First-principles data

Formula & Symmetry & Case & Theory & Result & expt. \\
\hline
Cr1 F6 Lu1 & Fm-3m & - & r²SCAN+U & spin polarisation of a current along its best direction 0.0 %; largest altermagnetic splitting 0.00 eV; mean altermagnetic splitting 0.000 eV & - \\
TiCrBN & Cmcm & - & DFT (r2SCAN) & bulk modulus 307 GPa & - \\
Ta1 W1 Zr1 & Imma & - & DFT (PBE) & density 12.95 g/cm³; cohesive energy 7.65 eV/atom; states at Fermi level 1.18 per eV per atom & - \\
O6 Pb2 Sr1 Te1 & R-3 & gap: HSE06, wavelength: 589, thickness: 500 & an independent-particle absorption spectrum (r²SCAN, shifted to HSE06's gap) & Abbe number 23.9 & - \\
NaCaRh4 & F-43m & - & DFT (r2SCAN) & energy of formation -0.1 eV/atom & - \\
In1 Li1 Rh2 & Fm-3m & - & DFT (r2SCAN) & bulk modulus 142 GPa & - \\
neodymium chromite (NdCrO$_{3}$) & Pnma & - & DFT (r2SCAN) & volume 12 Å³/atom & volume = 11.43 Å³/atom (diffraction) \\
(C$_{4}$H$_{4}$N$_{2}$)(I$_{2}$) & P-1 & - & r²SCAN+D4 & theoretical least direct gap 2.41 eV & - \\
orthorhombic LuAP & - & - & PBEsol, on the structure from r²SCAN & electronic permittivity in PBEsol 4.14 & - \\
KCuMnS2 & Cccm & - & DFT (r2SCAN) & density 3.62 g/cm³; energy above competing phases 7 meV/atom; cohesive energy 3.81 eV/atom & - \\
BaSi3P2Se4 & P21 & - & r²SCAN+rVV10 & density 4.03 g/cm³; energy above competing phases 46 meV/atom; cohesive energy 4.22 eV/atom & - \\
Cs4 Pb5 & I4 & - & DFT (r2SCAN) & volume 52 Å³/atom & - \\